cadmium metavanadate (space group Amm2, no. 38) was studied in PET-OMAD-S+D3(BJ) (machine-learned potential), where its volume equals 17 Å³/atom. Experiment gives CdV2O6 (C2/m) a volume of 12.01 Å³/atom (diffraction).
Within OFR2, Cs substituting for Ba (next to 6 Ba, 3 Pt and 4 Si) in Ba2PtSi (space group Amm2, no. 38) (sublattice concentration 1/16) is found to have a density of states within about 0.4 eV of the Fermi level of 0.605 states/eV per atom.
Ba2O4V (space group Fmmm, no. 69) was studied in v2-sregTM (remark: doubtful: the result may owe much to the strain of another method's geometry), where its net moment equals 0.1 μB/atom.
The (1 1 0) surface plane of AlInN4Sc2 (space group P4mm, no. 99) (t_film = 8.9 Å) was studied in HSE06, where its calculated band gap equals 2.1 eV.
O7Ti6 (space group C2/m, no. 12) was studied in SCAN+rVV10, where its density of states within about 0.4 eV of the Fermi level equals 0.385 states/eV per atom.
Within PBEsol, the (0 1 0) surface plane of Ba3Ge4 (space group Immm, no. 71) (t_film = 12.4 Å) is found to have a surface energy of 0.8 J/m2.
A neutral Mn-on-Fe antisite in Mn2FeGa (space group P4/mmm) (32-atom cell, from the pure elements) was studied in SevenNet-l3i5 (machine-learned potential), where its defect formation energy equals 0.0 eV.
Within r2SCAN, a neutral vacant Gd site in GdKS2 (space group R-3m, no. 166) (28 atoms/cell) (remark: doubtful) is found to have a largest spin moment on one atom of 6.991 μB.
The (3 1 1) surface plane of cuprite cuprous oxide (t_film = 5.1 Å) was studied in vdW-DF2, where its calculated smallest direct gap equals 0.755 eV. Measurements on bulk Cu2O (Pn-3m) find a band gap of 2.0 eV (bulk).
Within r2SCAN, the (10-11) surface of AlB2-type TiB2 (space group P6/mmm) (8.1 Å film) is found to have a mean distance to the nearest neighbour of 1.917 Å, a distance between the film's outermost nuclei of 6.602 Å and a shortest distance between two atoms of 1.707 Å.
Within rVV10, C substituting for N (site 2 of 4) in Al3Ga5N4P4 (space group R3m, no. 160) (sublattice concentration 1/12) (remark: doubtful: it includes the strain energy of another functional's geometry) is found to have a substitution energy of 2.3 eV.
Within r2SCAN, the (1 0 0) surface plane of Au2BaInZn (space group I-4m2, no. 119) (t_film = 6.7 Å) is found to have a surface energy of 0.7 J/m2.
The (10-10) surface plane of C3HfNb2 (space group P-3m1, no. 164) (t_film = 11.0 Å) was studied in r2SCAN, where its work function equals 4.2 eV.
CaMnCl4 (space group P2/m) was studied in BEEF-vdW, where its largest spin moment on one atom equals 4.492 μB.
Within HSE06, Pb3S3Se2Sn2 (space group I4mm, no. 107) is found to have a volume of 27 Å³/atom.
Ge substituting for Au in AuCuO2 (space group I4_122, no. 98) (sublattice concentration 1/8) was studied in PBEsol (remark: doubtful: two programs disagree under PBEsol), where its substitution energy equals -2.9 eV.
Ag4In5 (space group C2/m) was studied in LDA (remark: doubtful: it includes the strain energy of another functional's geometry), where its energy of formation equals 0.0 eV/atom.
Within HSE06+D3(BJ), a 2D sheet of Cl2Se2Th (space group C2/m, no. 12) (3 ML) is found to have an electron affinity of 4.1 eV.
The (010) surface of MgMnZn6 (space group Amm2) (8.3 Å film) was studied in HSE06, where its density of states within about 0.2 eV of the Fermi level equals 0.281 states/eV per atom, its spin polarisation near the Fermi level equals -11.68 % and its largest spin moment on one atom equals 4.019 μB.
The (1 0 0) surface plane of Al2GaP2Sb (space group I-4m2, no. 119) (t_film = 4.0 Å) was studied in HSE06, where its calculated band gap equals 2.0 eV.
Within r2SCAN, the (100) surface of Au8In (space group C2/m) (4.3 Å film) is found to have a surface energy of 1.0 J/m2.
The (100) surface of MgLaNO (space group Pca21) (8.5 Å film) was studied in AM05 (remark: doubtful: it includes the strain energy of another functional's geometry), where its surface energy equals 0.8 J/m2.
Within mBJ, Rb6TeSF2 (space group Fm-3m) is found to have a mean electron mass of 0.38 m_e.
Within PBEsol+SOC, N substituting for O (site 1 of 2) in LiGaMn2O6 (space group R3) (16.7% N) is found to have a net spin moment of the cell of 4.998 μB, a largest spin moment on one atom of 2.636 μB and a largest orbital moment on one atom, in size of 0.015 μB.
A neutral vacant Ba site (7-fold site) in Ba4BiI5 (space group Immm, no. 71) (pure-element reservoirs, 30-atom supercell) was studied in r²SCAN+D3(BJ)-ATM, where its defect formation energy equals 4.6 eV.
The (1 1 0) surface plane of Ag4Sc (space group I4/m, no. 87) (t_film = 4.6 Å) was studied in HSE06 (remark: doubtful: it includes the strain energy of another functional's geometry), where its surface energy equals 1.1 J/m2.
A neutral vacant Co site (next to 8 Co and 4 Cu) in Co5Cu3 (space group Fmm2, no. 42) (supercell size: 32 atoms, chemical potential limit: Co-rich) was studied in PBEsol, where its defect formation energy equals 1.8 eV.
Within PBEsol+DMFT, SV2 (space group P4/nmm, no. 129) is found to have a largest lasting moment of a d shell in the paramagnet of 0.202 μB, a largest instantaneous moment of a d shell of 1.860 μB and a mass enhancement of the quasiparticles of 1.282.
Within HSEsol, CmCdO2 (space group P4/mmm) (remark: doubtful) is found to have a density of states within about 0.4 eV of the Fermi level of 0.244 states/eV per atom and a spin polarisation near the Fermi level of 3.89 %.
Within r2SCAN, Sr substituting for Y in CPRu2Y (space group C2/c, no. 15) (sublattice concentration 1/6) is found to have a density of states within about 0.4 eV of the Fermi level of 0.372 states/eV per atom.
Within HISS, the (10-10) surface of NbCoP (space group P-62m) (10.4 Å film) is found to have a work function of 3.7 eV.
Cu substituting for Ag (site 3 of 3) in Ag6SnZn6 (space group C2/m, no. 12) (sublattice concentration 1/12) was studied in MACE-MPA-0 (machine-learned potential), where its substitution energy equals 0.2 eV.